Ag2TiInO4 in C2/m, no. 12 / PBEsol+SOC (remark: not the ground state) / net magnetic moment μ 0.00 μ_B/atom
PbBi2HfO6 in R3 / HSEsol / mean atomic volume 15.3 Å³/atom
Ga2Se2Te in I4_1md, no. 109, under biaxial strain of +4.5% in the (100) plane / DFT-LDA / mean atomic volume 29.4 Å³/atom [experiment: unstrained Ga2Se2Te (I41md): volume 28.26 Å³/atom (diffraction)]
Ti3FeRh2 in P4/mmm, on the lattice of Zr3FeRh2 / DFT (PBEsol) / minimum optical phonon frequency ω_min at the Γ point (imaginary modes negative) 64.74 cm-1
beta-molybdenum diboride, at 2.5 gigapascals / DFT (PBEsol) / mean atomic volume 8.9 Å³/atom [experiment: MoB2 (P6/mmm) at ambient pressure: volume 8.27 Å³/atom (diffraction)]
La3Y3In3Mg2Al in Imm2, no. 44 / TM (remark: doubtful: it includes the strain energy of another functional's geometry) / ΔE_f -0.42 eV per atom
Ta4AlW5 in P4/mmm, no. 123 / DFT (PBEsol) / mean atomic volume 16.3 Å³/atom
delafossite CuGaO2 in R-3m, +1% biaxial strain in the (10-10) plane / DFT (r2SCAN) / mean atomic volume 11.0 Å³/atom [experiment: unstrained CuGaO2 (R-3m): volume 11.32 Å³/atom (diffraction)]